Computed values

| Formula | Space group | Case | Method | Remark | Result | measured |
|---|---|---|---|---|---|---|
| CuAlO2 | Pna21 | - | HSE06 | - | ρ_calc 4.578 g cm⁻³; average nearest-neighbor distance 1.835 Å; a-axis length 5.294 Å; b lattice parameter 6.443 Å; unit-cell edge length c 5.211 Å; average Cu-site bond length (4 nearest neighbors) 2.152 Å | CuAlO2 (delafossite, R-3m): density = 5.06 g/cm³ |
| tetragonal perovskite PbTiO3 | - | - | r2SCAN | doubtful: two programs disagree under PBEsol | unit-cell edge length c 4.355 Å | a = 3.901, c = 4.15 Å (300 K, synchrotron powder XRD) |
| ScZr2N3 | Immm | - | HSE06 | doubtful: it includes the strain energy of another functional's geometry | formation energy per atom -1.96 eV per atom | - |
| orthorhombic Al5 Hf1 | Cmmm, no. 65 | [001] axis strained uniaxially by +1% | r2SCAN | - | a-axis length 4.010 Å; b lattice parameter 12.52 Å; unit-cell edge length c 3.990 Å; ρ_calc 5.194 g cm⁻³; average nearest-neighbor distance 2.825 Å; smallest first-neighbour distance of hafnium 2.829 Å | - |